- NdFeO3 (Pnma): revTPSS (remark: 4f moments left out) spin moment at the Fe site 3.63 Bohr magnetons; vs measured: ordered moment = 4.57 μB (orthorhombic perovskite, powder, for Fe, neutron diffraction)
- Ba4Ag3Ge20 (Pm-3n): r²SCAN+D4 E_f -0.30 eV per atom
- Na (Im-3m): r²SCAN+D4 longitudinal sound speed 3.39 km s⁻¹, shear-wave speed 1.70 km s⁻¹, Debye temperature (Θ_D) 157 K; vs measured: longitudinal speed of sound = 3.181 km/s (cubic, 0 K), transverse speed of sound = 1620 m/s, Debye temperature = 157 K (0 K, calorimetric)
- stolzite (PbWO4): r²SCAN0 calculated direct band gap 5.63 eV; vs measured: band gap = 4.7 eV (thermoluminescence and photocurrent)
- BaV2O6·H2O (P2_12_12_1): RPBE (remark: it relaxed far from the starting structure) effective isotropic shear modulus μ 10.8 GPa, isotropic Young's modulus 26.2 GPa, ν_iso 0.209, elastic stiffness constant C11 39.0 GPa, elastic stiffness constant C12 12.2 GPa, elastic stiffness constant C13 8.1 GPa
- O'3-NaNiO2 (C2/m): r²SCAN+D3 calculated direct band gap 0.62 eV
- tetragonal KO2: r²SCAN0 E_f -0.91 eV per atom; vs measured: formation enthalpy = -283 kJ/mol (298 K)
- NaBa4Sb3O12 (Im-3m): r²SCAN0 calculated bandgap 5.06 eV
- Bi2ZnB2O7 (Pba2): rev-vdW-DF2 calculated direct band gap 2.64 eV
- monoclinic Cu2GeS3 (Cc): revPBE bulk elastic modulus 65 GPa
- (NH4)6Sb4(SO4)3F12 (P3), on the r2SCAN+rVV10 structure: r²SCAN high-frequency relative permittivity 2.57
- Ti2GaN MAX phase: revPBE+D3 bulk elastic modulus 179 GPa; vs measured: bulk modulus = 189 GPa (anvil cell compression)
- rocksalt BaSe: DFT-LDA lattice parameter a 6.482 Å; vs measured: a = 6.593 Å (NaCl type, 298 K)
- cubic Laves phase CeAl2: GGA-PBEsol E_f -0.42 eV per atom; vs measured: formation enthalpy = -39 kcal/mol (298 K)
- α-Sn: AM05 (remark: without LO-TO splitting) highest-frequency Γ mode without LO–TO splitting 179 cm^-1; vs measured: Sn (alpha (diamond cubic), Fd-3m): highest zone-centre phonon = 196.7 cm⁻¹ (film, 300 K, Raman mapping)
- Ti2SnC MAX phase (P63/mmc): r²SCAN elastic stiffness constant C33 280 GPa, elastic stiffness constant C44 102 GPa, elastic stiffness constant C66 96.8 GPa
- Al2SiO4(OH)2 (Pnma): vdW-DF3-opt2 calculated bandgap 5.35 eV
- antifluorite Na2O: optB88-vdW lattice parameter a 5.532 Å; vs measured: a = 5.55 Å (295 K)
- A15 Cr3Ga: RPBE net magnetic moment μ 0.00 μB/atom
- skutterudite CeRu4P12: HSE06+D3 calculated direct band gap 0.44 eV; vs measured: band gap = 0.09 eV (filled skutterudite, resistivity)
- galena (PbS) (Fm-3m), geometry from r2SCAN plus rVV10 nonlocal correlation: G₀W₀@r²SCAN calculated direct band gap 1.00 eV; vs measured: smallest direct gap = 0.41 eV (rocksalt, 300 K)
- lawrencite (FeCl2): PBE+U (remark: in its own antiferromagnetic order) net magnetic moment μ 0.00 μB/atom; vs measured: saturation moment per atom = 1.467 μB (single crystal, in a saturating field, 4.2 K, saturation magnetisation above the metamagnetic transition)
- Fe2Ge3 (P-4c2): PBE0 E_f 0.16 eV per atom
- K2Mo3O10 (C2/c): RPBE (remark: it relaxed far from the starting structure; of the electrons alone, at long wavelengths) refraction index 1.69, linear birefringence 0.104